Q: What does PBEsol+DMFT give for A15 Nb3Pt (space group Pm-3n)?
A: The largest screened d-shell local moment in the paramagnetic phase is 0.160 μ_B, the largest unscreened (instantaneous) d-shell local moment is 1.737 μ_B and the m*/m_band is 1.125.

Q: What does DFT (r2SCAN) give for chalcopyrite CdGeAs2 (space group I-42d) (remark: without LO-TO splitting)?
A: The top zone-centre optical mode is 262 cm^-1.
When it is measured, the highest zone-centre phonon is 274 cm⁻¹ (at room temperature, by Raman scattering, on a slice of an ingot).

Task: estimate the SevenNet-0+D3(BJ) (machine-learned potential) result for Li4SnSiS6 (space group Cm).
Answer: G_VRH 12.42 GPa, aggregate Young's modulus Y (VRH) 33.32 GPa, Poisson's ratio νH in the Hill approximation 0.342, vL (polycrystal) 4.521 km s⁻¹, shear sound speed (polycrystalline) 2.216 km s⁻¹ and elastic Debye temperature θD 272.6 K

Task: estimate the GFN1-xTB (tight binding) result for tin silicide (Sn7Si) (space group I-42m) (remark: doubtful).
Answer: atomic volume 21.1 A^3/atom